First-principles data

At the PBEsol level, rock-salt sodium iodide (at 1 GPa) shows a lattice constant a of 6.286 Å, a density of 4.008 g/cm³, a mean distance to the nearest neighbour of 3.143 Å, a shortest distance from Na to its first shell of neighbours of 3.143 Å, a longest distance from Na to its first shell of neighbours of 3.143 Å and a change in volume of -4.901 %. Experimentally, NaI (Fm-3m) at ambient pressure has a density of 3.67 g/cm³ (nominal density). Experimentally, NaI (rock-salt (B1), Fm-3m) at ambient pressure has a = 6.46 Å (298 K).
At the PBEsol level, hexagonal lithium peroxide shows a lattice constant a of 3.125 Å, a lattice constant c of 7.558 Å, a density of 2.383 g/cm³ and a mean distance to the nearest neighbour of 1.787 Å. Measurements on LiO (P63/mmc) find a = 3.164, c = 7.724 Å (diffraction) and a density of 2.36 g/cm³ (hexagonal).
According to PBEsol, wurtzite zinc oxide [#186] (-1% biaxial strain in the (0001) plane) has a lattice constant a of 3.199 Å, a lattice constant c of 5.269 Å, a density of 5.788 g/cm³, a mean distance to the nearest neighbour of 1.963 Å, a shortest distance from Zn to its first shell of neighbours of 1.963 Å and a longest distance from Zn to its first shell of neighbours of 1.969 Å. Measurements on unstrained ZnO (P63mc) find a = 3.25, c = 5.2 Å. Measurements on unstrained ZnO (zincite, P63mc) find a density of 5.6 g/cm³.
At the PBEsol level, epsilon-TiH2 [I4/mmm] shows a lattice constant a of 3.176 Å, a lattice constant c of 4.139 Å, a density of 3.967 g/cm³ and a mean distance to the nearest neighbour of 1.895 Å. Measurements on it find a = 3.163, c = 4.391 Å and a density of 3.91 g/cm³ (face-centred tetragonal).
At the PBEsol level, zinc-blende gallium arsenide shows a lattice constant a of 5.662 Å, a density of 5.294 g/cm³, a mean distance to the nearest neighbour of 2.452 Å and a mean distance from As to its 4 nearest neighbours of 2.452 Å. In the lab, GaAs (F-43m) shows a = 5.65 Å (unstrained) and a density of 5.32 g/cm³ (zincblende, 300 K).
According to PBEsol, tetragonal BaCu2S2 (+3% biaxial strain in the (001) plane) has a lattice constant a of 3.954 Å, a lattice constant c of 12.09 Å, a density of 5.773 g/cm³, a mean distance to the nearest neighbour of 2.557 Å, a shortest distance from Ba to its first shell of neighbours of 3.273 Å and a longest distance from Ba to its first shell of neighbours of 3.273 Å. When unstrained BaCu2S2 (I4/mmm) is measured, a = 3.91 Å.
At the r2SCAN level, magnesium cyanamide [#166] (+1.2% biaxial strain in the (0001) plane) shows a lattice constant a of 3.295 Å, a lattice constant c of 14.08 Å, a density of 2.422 g/cm³, a mean distance to the nearest neighbour of 1.472 Å, a shortest distance from N to its first shell of neighbours of 1.227 Å and a longest distance from N to its first shell of neighbours of 1.227 Å. In experiments on unstrained MgCN2 (R-3m), a = 3.273, c = 14.128 Å (powder X-ray diffraction).
At the PBEsol level, antifluorite Rb2S [Fm-3m] shows a lattice constant a of 7.666 Å, a density of 2.993 g/cm³, a mean distance to the nearest neighbour of 3.319 Å, a shortest distance from Rb to its first shell of neighbours of 3.319 Å and a longest distance from Rb to its first shell of neighbours of 3.319 Å. Experimentally, Rb2S (Fm-3m) has a = 7.65 Å and a density of 2.91 g/cm³ (293 K).
At the PBEsol level, Ga2AlP3 [#119] shows a lattice constant a of 3.853 Å, a lattice constant c of 16.34 Å, a density of 3.550 g/cm³ and a mean distance to the nearest neighbour of 2.358 Å.
According to PBEsol, Li2CN2 [I4/mmm] has a lattice constant a of 3.661 Å, a lattice constant c of 8.696 Å, a density of 1.536 g/cm³, a mean distance to the nearest neighbour of 1.564 Å, a shortest distance from N to its first shell of neighbours of 1.235 Å and a longest distance from N to its first shell of neighbours of 1.235 Å. Experimentally, it has a = 3.69, c = 8.67 Å (tetragonal) and a density of 1.51 g/cm³ (tetragonal).
According to PBEsol, half-Heusler LiMgAs (at 5 GPa) has a lattice constant a of 5.989 Å, a density of 3.283 g/cm³, a mean distance to the nearest neighbour of 2.593 Å, a shortest distance from As to its first shell of neighbours of 2.593 Å, a longest distance from As to its first shell of neighbours of 2.593 Å and a change in volume of -8.236 %. Experimentally, LiMgAs (F-43m) at ambient pressure has a = 6.21 Å.
According to PBEsol, CsCl-type ScAg has a lattice constant a of 3.381 Å, a density of 6.568 g/cm³ and a mean distance to the nearest neighbour of 2.928 Å. Experimentally, it has a = 3.412 Å (CsCl type, 298 K).
At the PBEsol level, wurtzite CdS [P63mc] (+1% biaxial strain in the (0001) plane) shows a lattice constant a of 4.171 Å, a lattice constant c of 6.657 Å, a density of 4.784 g/cm³, a mean distance to the nearest neighbour of 2.535 Å, a shortest distance from Cd to its first shell of neighbours of 2.535 Å and a longest distance from Cd to its first shell of neighbours of 2.536 Å. As measured, unstrained CdS (P63mc) has a = 5.83 Å. As measured, unstrained CdS (hexagonal, P63mc) has a density of 4.82 g/cm³ (298 K).
According to PBEsol, NaAlSi [#129] has a lattice constant a of 4.106 Å, a lattice constant c of 7.301 Å, a density of 2.106 g/cm³, a mean distance to the nearest neighbour of 2.745 Å, a shortest distance from Na to its first shell of neighbours of 3.113 Å and a longest distance from Na to its first shell of neighbours of 3.524 Å. Experimentally, it has a = 4.122, c = 7.363 Å (anti-PbFCl type, tetragonal, XRD).
According to PBEsol, Au2Bi [Fd-3m] (at 6 GPa) has a lattice constant a of 7.828 Å, a density of 16.69 g/cm³, a mean distance to the nearest neighbour of 2.927 Å, a shortest distance from Au to its first shell of neighbours of 2.768 Å, a longest distance from Au to its first shell of neighbours of 2.768 Å and a change in volume of -4.233 %. Experimentally, Au2Bi (C15 (Cu2Mg type), Fd-3m) at ambient pressure has a = 7.96 Å (diffraction). Experimentally, Au2Bi (maldonite, Fd-3m) at ambient pressure has a density of 15.46 g/cm³ (directly measured).
According to PBEsol, W3Ni [Pm-3m] has a lattice constant a of 3.861 Å, a density of 17.61 g/cm³ and a mean distance to the nearest neighbour of 2.730 Å.
According to PBEsol, T2-MgAl2C2 (+2% uniaxial strain along [11-20]) has a lattice constant a of 3.374 Å, a lattice constant c of 5.760 Å, a density of 2.953 g/cm³, a mean distance to the nearest neighbour of 2.093 Å, a shortest distance from Mg to its first shell of neighbours of 2.440 Å and a longest distance from Mg to its first shell of neighbours of 2.819 Å. When unstrained MgAl2C2 (P-3m1) is measured, a = 3.377 Å.
At the PBEsol level, HfSiC2 [#156] (-0.8% uniaxial strain along [1-100]) shows a lattice constant a of 3.346 Å, a lattice constant c of 5.339 Å, a density of 7.364 g/cm³, a mean distance to the nearest neighbour of 1.942 Å, a shortest distance from Si to its first shell of neighbours of 1.850 Å and a longest distance from Si to its first shell of neighbours of 2.005 Å.
At the r2SCAN level, ordered Sn0.25Si0.75 [#156] (-1% biaxial strain in the (0001) plane) shows a lattice constant a of 3.985 Å, a lattice constant c of 6.709 Å, a density of 3.653 g/cm³, a mean distance to the nearest neighbour of 2.412 Å, a shortest distance from Si to its first shell of neighbours of 2.358 Å and a longest distance from Si to its first shell of neighbours of 2.602 Å.
According to r2SCAN, KO3Br [R3m] has a lattice constant a of 5.957 Å, a density of 3.304 g/cm³, a mean distance to the nearest neighbour of 1.915 Å, a shortest distance from K to its first shell of neighbours of 2.882 Å and a longest distance from K to its first shell of neighbours of 3.041 Å. Experimentally, KO3Br (R3m) has a = 6.01, c = 8.162 Å (295 K, powder X-ray diffraction) and a density of 3.27 g/cm³ (hexagonal, 298 K).
At the PBEsol level, Ca2PI [#166] shows a lattice constant a of 4.248 Å, a lattice constant c of 21.99 Å, a density of 3.451 g/cm³, a mean distance to the nearest neighbour of 2.953 Å and a mean distance from P to its 6 nearest neighbours of 2.825 Å. Experiment gives it a = 4.31 Å.
According to r2SCAN, potassium tetrabromoplatinate(II) [#123] (-2% biaxial strain in the (001) plane) has a lattice constant a of 7.259 Å, a lattice constant c of 4.391 Å, a density of 4.256 g/cm³, a mean distance to the nearest neighbour of 2.715 Å, a shortest distance from K to its first shell of neighbours of 3.379 Å and a longest distance from K to its first shell of neighbours of 3.379 Å. Experimentally, unstrained K2PtBr4 (P4/mmm) has a = 7.35, c = 4.326 Å (cell quoted from ICSD 6063).
According to PBEsol, 6H-silicon carbide (+1.6% uniaxial strain along [0001]) has a lattice constant a of 3.076 Å, a lattice constant c of 15.36 Å, a density of 3.174 g/cm³, a mean distance to the nearest neighbour of 1.890 Å, a shortest distance from C to its first shell of neighbours of 1.889 Å and a longest distance from C to its first shell of neighbours of 1.917 Å. Experiment gives unstrained SiC (6H, P63mc) a = 3.082, c = 15.118 Å (298 K). Experiment gives unstrained SiC (α (6H), P63mc) a density of 3.2 g/cm³.
At the PBEsol level, B1 zirconium carbide (at 4 GPa) shows a lattice constant a of 4.646 Å, a density of 6.836 g/cm³, a mean distance to the nearest neighbour of 2.323 Å, a shortest distance from C to its first shell of neighbours of 2.323 Å, a longest distance from C to its first shell of neighbours of 2.323 Å and a change in volume of -1.624 %. In the lab, ZrC (Fm-3m) at ambient pressure shows a = 4.685 Å and a density of 6.7 g/cm³ (ceramic, bulk density).